Calculated properties

| formula | space group | system | functional | cell volume per atom [Å³ per atom] | experimental value |
|---|---|---|---|---|---|
| orthorhombic boron thiophosphate | I222, No. 23 | - | r2SCAN+D3(BJ) | 22 | volume = 22.15 Å³/atom (diffraction) |
| cubic thallium chloride | Fm$\bar{3}$m, No. 225 | +2.25% uniaxial deformation along [001] | PET-OMAD-S (machine-learned potential) | 32 | unstrained TlCl (Pm-3m): volume = 29.68 Å³/atom (diffraction) |
| rhombohedral Zr$_{2}$CN | R$\bar{3}$m, No. 166 | -0.75% uniaxial deformation along [11$\bar{2}$0] | DFT (PBEsol) | 12 | - |
| orthorhombic Hf$_{2}$TiMoSi$_{4}$ | Pmmm, No. 47 | - | DFT (PBE) | 16 | - |